{"formula": "SnSiO4", "sg": "Cmmm", "xc": "HSE06 hybrid DFT", "computed Eg [eV]": 4.30}
{"formula": "Sb", "sg": "Pm-3m", "xc": "PBE+D3(BJ)", "average Fermi velocity [10⁵ m/s]": 15.78}
{"formula": "intermetallic Ni3Ga4", "sg": "C2/m", "xc": "GGA-PBEsol", "lattice parameter a [Å]": 11.41, "cell parameter along the b axis [Å]": 3.768, "lattice parameter c [Å]": 4.772, "volumetric mass density [g/cc]": 7.685, "mean nearest-neighbour (NN) spacing [Å]": 2.399, "lattice angle β of the conventional cell [deg]": 106.6}
{"formula": "monoclinic NaNiO2", "xc": "WC", "electronic DOS in a window of about ±0.2 eV centered on the Fermi energy [states/eV per atom]": 0.160, "average Fermi velocity [10⁵ m/s]": 1.352, "degree of spin polarisation around EF [%]": 92.67, "max. atomic spin moment ms [μ_B]": 0.727, "experiment": "ordered moment 1 μB (monoclinic Jahn-Teller distorted layered structure, powder, for Ni, neutron diffraction)"}
{"formula": "MoO2Br2", "sg": "Cc", "xc": "HSE06@PBE", "computed Eg [eV]": 2.31}
{"formula": "TiSn2Se6", "sg": "R-3", "case": "-1.5% biaxial strain in the (0001) plane", "xc": "PBE+D3(BJ)", "out-of-plane strain ε⊥ for the (0001) orientation [%]": 1.956}
{"formula": "Sn3SSe5", "case": "2D sheet, +1% equibiaxial in-plane strain", "xc": "r2SCAN meta-GGA", "remark": "doubtful", "ionisation energy [eV]": 6.42}
{"formula": "lanthanum lutetium indium oxide LaLuIn2O6", "sg": "R32", "xc": "GGA-PBEsol", "atomic volume [A^3/atom]": 13.4}